Computed values

We ran DFT (PBE) on CoZnOTe (space group R3m) ((0001)-plane biaxial strain: +0.5%) and found that its volume per atom is 17.0 Å3/atom.

We ran DFT (PBE) on HfZrGe2O8 (space group Cm) and found that its volume per atom is 12.7 Å3/atom.

When InBiFe2O6 (space group R3) is calculated with CHGNet 0.3.0 (machine-learned potential), the volume per atom is 12.3 Å3/atom.

We ran DFT (PBEsol) on Ni2Si (space group Pnma) and found that its volume per atom is 10.6 Å3/atom. In experiments on it, the volume is 10.92 Å³/atom (diffraction).